Simulation summary

- monoclinic Mg$_{3}$Nb$_{2}$O$_{8}$ (space group C2/m, #12), -2% uniaxial strain parallel to [100]: DFT (PBEsol) average volume per atom 11.7 Å^3/atom
- C4H16Cl6N2Pt (space group Immm), -2.4% uniaxial strain along [100]: rVV10 average volume per atom 13.1 Å^3/atom
- triclinic Lu$_{2}$ScAuO$_{6}$ (space group P$\bar{1}$, #2): DFT (PBEsol) average volume per atom 12.3 Å^3/atom
- MnFePdNi9 (space group P4mm): PET-OMat-S (machine-learned potential) average volume per atom 11.4 Å^3/atom
- ZnRhSi2 (space group P4/nmm), +3% uniaxial strain along [010]: DFT (r2SCAN) average volume per atom 14.6 Å^3/atom
- tetragonal Hf$_{4}$N$_{2}$O$_{5}$ (space group I4cm, #108): r2SCAN+D3(BJ)-ATM average volume per atom 11.6 Å^3/atom
- monoclinic Nb$_{2}$Re$_{2}$S$_{7}$Te (space group Pm, #6): HSE06+D3(BJ) average volume per atom 17.8 Å^3/atom
- tetragonal TaRhPtZn (space group I$\bar{4}$m2, #119): DFT (PBEsol) average volume per atom 14.6 Å^3/atom
- rhombohedral TlGaSeTe (space group R3m, #160): r2SCAN+D3(BJ) average volume per atom 30.5 Å^3/atom
- YHfNi2 (space group P4/mmm): DFT (r2SCAN) average volume per atom 17.4 Å^3/atom
- tetragonal Rh$_{8}$Ni (space group I4/mmm, #139): GFN1-xTB (tight binding) average volume per atom 14.0 Å^3/atom
- Ba4Hg2AsP3 (space group P1), Cm order with 31% unlike pairs: DFT (r2SCAN) average volume per atom 31.7 Å^3/atom
- Sr2RhCdN (space group P4/mmm), +1% uniaxial strain along [001]: SevenNet-l3i5 (machine-learned potential) average volume per atom 23.8 Å^3/atom
- rhombohedral LaAlS$_{3}$ (space group R$\bar{3}$c, #167), -1.5% uniaxial strain parallel to [1$\bar{1}$00]: hybrid DFT (HSE06) average volume per atom 20.3 Å^3/atom
- PtHgF6 (space group R-3): DFT (PBEsol) average volume per atom 14.2 Å^3/atom
- In5AlP5Sb (space group Pmm2), -1% uniaxial strain along [100]: MACE-MPA-0 (machine-learned potential) average volume per atom 26.8 Å^3/atom
- orthorhombic Rb$_{3}$TaSeTe$_{3}$ (space group Cmc2$_{1}$, #36), Cm ordered phase, 40% dissimilar pairs: PET-OMat-S (machine-learned potential) average volume per atom 43.7 Å^3/atom
- Fe4CoPd2Ni (space group I4/mmm), +1.2% biaxial strain in the (001) plane: DFT (r2SCAN) average volume per atom 12.7 Å^3/atom
- metacinnabar (HgS), -2.4% uniaxial strain parallel to [111]: hybrid DFT (HSE06) average volume per atom 25.7 Å^3/atom [measured: unstrained HgS (F-43m): volume 25.05 Å³/atom (diffraction)]
- monoclinic LiLa$_{2}$RuO$_{6}$ (space group C2/m, #12), (001) biaxial strain, ε = -3.6%: DFT (PBEsol) average volume per atom 11.3 Å^3/atom [measured: unstrained LiLa2RuO6 (P21/c): volume 12.20 Å³/atom (diffraction)]
- delafossite ScCuO$_{2}$ (space group R$\bar{3}$m, #166), (0001) biaxial strain, ε = +3%: rigid-ion Morse (force field) average volume per atom 13.4 Å^3/atom [measured: unstrained ScCuO2 (R-3m): volume 12.75 Å³/atom (diffraction)]
- tetragonal NaMnAs (space group P4/nmm, #129), 4.5 GPa: BLYP (remark: doubtful) average volume per atom 17.6 Å^3/atom
- monoclinic CdClI (space group C2/m, #12): rev-vdW-DF2 average volume per atom 30.6 Å^3/atom
- monoclinic Nb$_{2}$WReS$_{8}$ (space group Pm, #6): rVV10 average volume per atom 19.1 Å^3/atom